Formula & Symmetry & Case & experiment & Method & Remark & Volume per atom [Å³/atom] \\
\hline
GaBSb$_{2}$ & P$\bar{4}$m2, tetragonal & - & - & r²SCAN & - & 23.2 \\
Mo$_{4}$S$_{4}$SeTe$_{3}$ & Cm, monoclinic & under biaxial strain of +0.8% in the (100) plane & - & SevenNet-l3i5+D3(BJ) (machine-learned potential) & - & 20.2 \\
Ni$_{4}$SiGe$_{3}$ & Pm, monoclinic & +1% [010] uniaxial strain & - & GGA-PBEsol & - & 12.8 \\
VAlAg$_{4}$O$_{6}$ & F222, orthorhombic & - & - & PET-OMat-S (machine-learned potential) & - & 12.5 \\
LuCo4B & P6/mmm & - & - & r²SCAN & doubtful & 11.9 \\
CoRhMoNb & Pmmm, orthorhombic & at a pressure of 7.5 GPa & - & GGA-PBE & - & 14.0 \\
FeS & P63/mmc & - & volume = 14.47 Å³/atom (diffraction) & CHGNet 0.3.0 (machine-learned potential) & - & 12.1 \\
SrCaO$_{4}$ & I422, tetragonal & +3% [001] uniaxial strain & - & GGA-PBEsol & - & 12.6 \\